## HfSi2 [#191]
PBEsol results
crystal density: 8.122 g/cm³
mean nearest-neighbor separation: 2.512 Å
cell length a: 4.029 Å
c: 3.413 Å
minimum nearest-neighbour distance for Hf: 2.885 Å
experiment: HfSi2 (Cmcm): density = 8.03 g/cm³ (theoretical density)

## Zn3CdSeTe3 [#156], pressurized to 1.5 GPa
Stillinger-Weber (force field) results
mean atomic volume: 27.4 Å³ per atom

## PdCo3Fe4 [#123], P4/mmm configuration, 33% heteroatomic pairs
PBE results
density of states N(E) averaged over approximately E_F ± 0.4 eV: 0.909 states/eV per atom
spin polarization around the Fermi energy: -61.46 %
maximum atom-resolved spin moment: 2.745 μ_B

## Cu3Ni2Co [#8]
vdW-DF-C09 results
total magnetic moment per atom: 0.39 μ_B/atom

## Pt6FeMn [#123], ε_[110] = +1%, uniaxial
r2SCAN results
density of states N(E) averaged over approximately E_F ± 0.2 eV: 0.637 states/eV per atom
spin polarization around the Fermi energy: 6.40 %
maximum atom-resolved spin moment: 4.090 μ_B
strain energy: 1.220 meV atom⁻¹
uniaxial stress (tension positive): 2.463 GPa

## Al2YLaO6 [#155]
LDA results
conduction-band effective mass: 1.29 m₀

## fluorite-type Ga2Au
PBEsol results
single-crystal elastic constant C44: 26.24 GPa
polycrystalline Poisson's ratio ν (Hill average): 0.399
speed of sound (longitudinal, polycrystalline): 3.364 km s⁻¹
polycrystalline shear wave velocity: 1.378 km s⁻¹
Debye temperature from elastic wave velocities: 174.8 K
experiment: Debye temperature = 196 K (fluorite)

## zinc-blende CdO, (110) biaxial strain, ε_∥ = +2%, ε_⊥ = 0
MACE-MPA-0 (machine-learned potential) results
remark: without LO-TO splitting
highest optical phonon frequency at Γ: 283 cm^-1
experiment: unstrained CdO (rocksalt, Fm-3m): highest zone-centre phonon = 262 cm⁻¹ (infrared measurements)

## GaCu2Ag [#216]
r2SCAN+rVV10 results
density of states N(E) averaged over approximately E_F ± 0.2 eV: 0.255 states/eV per atom
⟨v_F⟩: 12.71 10⁵ m/s

## CsRb3F2Br2 [I4/mmm]
PBE results
mean atomic volume: 36.8 Å³ per atom

## wurtzite GaN [#186], ε_[1-100] = +1%, uniaxial
PBEsol results
strain energy: 0.984 meV atom⁻¹
uniaxial stress (tension positive): 2.890 GPa

## wurtzite BeTe [#186], (0001) biaxial strain, ε_∥ = -3.6%, ε_⊥ = 0
PBE results
remark: without LO-TO splitting
highest optical phonon frequency at Γ: 529 cm^-1
experiment: BeTe (F-43m): highest zone-centre phonon = 461 cm⁻¹ (film, Raman scattering)

## spinel TiCrCuS4 [#74]
r2SCAN results
total magnetic moment per atom: 0.43 μ_B/atom

## ZnCdCaSe3 [#156]
r2SCAN results
computed lowest direct bandgap: 1.476 eV

## In5AlP6 [P-4m2], at 6 GPa
r2SCAN results
conduction-band effective mass: 0.33 m₀

## AlInN2 [#156], (11-20)-plane biaxial strain: -2%
PBEsol results
strain energy: 10.16 meV atom⁻¹
mean biaxial stress (tension positive): -6.138 GPa

## Cd2SSe [#38]
LDA results
remark: doubtful
density of states N(E) averaged over approximately E_F ± 0.2 eV: 0.068 states/eV per atom

## CuKO [#139]
r2SCAN results
formation enthalpy: -1.11 eV per atom

## HfZr3O8 [P-4m2], -2.4% uniaxial strain along [001]
PBE results
cell length a: 3.618 Å
c: 10.26 Å
crystal density: 7.171 g/cm³
mean nearest-neighbor separation: 2.084 Å
shortest Hf–X distance (X in the first shell): 2.084 Å
d_max from Hf to its first coordination shell: 2.084 Å

## GeSiO4 [#173], (0001)-plane biaxial strain: -0.5%
rigid-ion Morse (force field) results
remark: doubtful
strain energy: 0.667 meV atom⁻¹
mean biaxial stress (tension positive): -1.134 GPa

## NbPtSe4 [P2/m]
PBE+D3(BJ) results
remark: without LO-TO splitting
highest optical phonon frequency at Γ: 241 cm^-1

## In2CO [R-3m]
PBE results
mean atomic volume: 13.9 Å³ per atom

## AlCo [#156]
PBE results
total magnetic moment per atom: 0.58 μ_B/atom

## TaNbO5 [C2/m], at 4 GPa
PET-OMat-S (machine-learned potential) results
mean atomic volume: 14.0 Å³ per atom

## alpha-AlF3, in the GaF3 lattice
PBEsol results
K_0: 22 GPa
experiment: unstrained AlF3 (R-3c): bulk modulus = 53.06 GPa (powder, 295 K, diamond-anvil X-ray diffraction)

## Ti2SrBaO6 [#38]
PBEsol results
remark: without LO-TO splitting
highest optical phonon frequency at Γ: 764 cm^-1

## ZrTa2CN2 [#8]
PBE results
crystal density: 11.00 g/cm³
mean nearest-neighbor separation: 2.118 Å
cell length a: 10.64 Å
length of lattice vector b: 5.986 Å
c: 5.423 Å
angle between the a and c axes of the conventional cell: 120.5 °

## TiCuRbN2 [#115], ε_[001] = +0.75%, uniaxial
PBEsol results
mean atomic volume: 16.4 Å³ per atom

## SnGeO4 [#65], (001)-plane biaxial strain: +1.5%
PBEsol results
mean atomic volume: 11.0 Å³ per atom

## Pd5CuSn2 [Pmm2]
PBE results
remark: doubtful: it includes the strain energy of another functional's geometry
formation enthalpy: -0.41 eV per atom

## InTe [I4/mcm]
PET-OMAD-S (machine-learned potential) results
mean atomic volume: 30.6 Å³ per atom
experiment: InTe (Fm-3m): volume = 29.22 Å³/atom (diffraction)

## InBP2 [#160], (0001)-plane biaxial strain: -2%
PET-MAD-S 1.6 (machine-learned potential) results
mean atomic volume: 17.6 Å³ per atom